crystal & symmetry & case & functional & remark & result & measured \\
\hline
BaTb2Te4 & #62 & - & a fit to the RPA's screening (on r2SCAN's bands) & - & inverse screening length 1.17 Å⁻¹ & - \\
Mg2GaSbN4 & Pc & - & r2SCAN & without LO-TO splitting & highest optical phonon frequency at Γ 726 1/cm & - \\
9R-BaGeO3 & - & temperature: 300, mass of: Ge, mass: 28.1 & Boltzmann equation in r2SCAN, with Ge's mass set to 28.1 & - & κl,avg (300 K, BTE, r2SCAN, mass of one element modified) 5.70 W m⁻¹ K⁻¹; maximum directional κL at 300 K from the r2SCAN phonon Boltzmann transport equation with one element's mass modified 7.14 W m⁻¹ K⁻¹; smallest principal component of the lattice thermal conductivity tensor at 300 K from the Boltzmann transport equation with r²SCAN and a modified mass for one element 4.99 W m⁻¹ K⁻¹; ratio of maximum to minimum directional lattice thermal conductivity at 300 K from the Boltzmann transport equation with r2SCAN and an altered atomic mass for one element 1.43; mean phonon thermal conductivity of the isotopically pure crystal at 300 K from the Boltzmann transport equation in r2SCAN, with the mass of one element altered 5.74 W m⁻¹ K⁻¹; mean phonon Γ/ω at 300 K (r2SCAN BTE, atomic mass of one species altered) 2.35 % & - \\
Zr3Zn2O & P4132 & - & r2SCAN & - & E_f -1.1 eV per atom & - \\
Zn(IO3)2·H2O & #14 & - & r2SCAN0 & - & E_f -0.7 eV per atom & - \\
CaPbTi2O6 & #26 & - & HSE06 & - & average volume per atom 12 Å³ per atom & - \\
Pb2Ga2S5 & #61 & - & r2SCAN+rVV10 & - & bulk elastic modulus 42 GPa & - \\
Sc5AsTe5 & C2/m & - & Eliashberg theory (on r2SCAN's linear response, with PBEsol's spin-orbit correction) & - & Sommerfeld coefficient γ (r2SCAN, SOC-corrected where applicable) 13.73 mJ/(mol K²); anisotropic Eliashberg Tc with the r2SCAN functional (incl. SOC correction, if any) 0.0 K; electron-phonon mass enhancement parameter λ at the r2SCAN level, after any spin-orbit coupling correction 0.24; superconducting critical temperature Tc (isotropic Migdal–Eliashberg, r2SCAN, with any spin–orbit coupling correction) 0.0 K; λ × mean-squared phonon energy 88.9 meV²; α²F-weighted log-average phonon energy from r2SCAN, including any correction for SOC 15.8 meV & - \\
ZnCN2 & #166 & - & HSE06 & - & computed E_gap 3.4 eV & ZnCN2 (I-42d): band gap = 4.32 eV (indirect gap) \\
Nd2(CN2)NCl & #65 & gap: HSE06, wavelength: 589, thickness: 500 & r2SCAN+rVV10 with independent particles and HSE06's gap & - & polarization anisotropy of the absorption onset 0.44 eV; α at λ = 589 nm 0.00 per μm; photovoltaic efficiency limit for an absorber thickness of 500 nm 1.3 %; electronic contribution to the relative permittivity at the independent-particle level 4.81; reciprocal dispersive power 19.3 & - \\
Ti3ZnO & #127 & (1 0 0) facet & PBEsol & - & surface formation energy 2.2 J/m^2 & - \\
Ag3Hg2In3Te8 & #81 & - & r2SCAN+rVV10 & - & density 6.43 g/cm³; formation energy with respect to competing phases 3 meV/atom; E_coh per atom 2.72 eV per atom & - \\